Computed values

Crystal	Space group	Functional	Remark	Calculated band gap [eV]	expt.
molybdenum oxide tetrachloride	I4	HSE06	-	2.24	-
NaTlO	C2/m	G0W0 with spin-orbit coupling	-	1.71	-
ordered Mg0.5Cd0.5Pt	P4/mmm	r²SCAN	-	0.00	-
MoONCl	P21/m	r2SCAN+D4	-	1.49	-
Rb2PtP2	Cmcm	HSE06	-	1.44	-
CaMg2Sb2	P-3m1	an optimally tuned hybrid with spin-orbit coupling	-	1.36	-
LiTaS2	P21/m	HSE06	-	0.00	-
LuNi	Pnma	r²SCAN	-	0.00	-
Pd5Tl3Se2	I4/mmm	r2SCAN+rVV10	-	0.00	-
Rb2Li2ZrTe4	P42/mcm	HSE06	-	2.26	-
TlCuThSe3	Cmcm	DD-r2SCANH with spin-orbit coupling	-	2.54	-
thallium hydroxide	P-3m1	vdW-DF-cx	-	1.71	-
(NH4)2Te	Fm-3m	HSE06	-	3.69	-
bismuth manganese trioxide	R3c	r2SCAN+rVV10	-	0.00	BiMnO3 (monoclinic distorted perovskite, C2/c): band gap = 0.9 eV (powder, soft X-ray emission and absorption)
MgAgAs-type DyPdSb	-	r²SCAN	4f levels left out	0.29	-
Sn2ClF3	P213	HSE06	-	4.52	-
CsNb(PO4)2	C2/c	r²SCAN	-	3.20	-
Tl3VO4	P63	r2SCAN+rVV10	-	2.77	-
Hg3Cl2	C2/m	HSE06	-	1.39	-
Zn2TeSe	I-42d	HSE06	-	2.29	ZnSe0.5Te0.5 (alloy, F-43m): band gap = 2.12 eV
Rb2ZnTiO4	I-4	r²SCAN	-	4.28	-
stibiocolumbite (NbSbO4)	-	HSE06	-	3.66	band gap = 3.1 eV (powder)
Rb2LiAlF6	I4/mmm	r²SCAN	-	8.09	-
α-platinic oxide	P-3m1	HSE06	-	2.97	PtO2 (P-3m1): band gap = 1.3 eV (film, optical)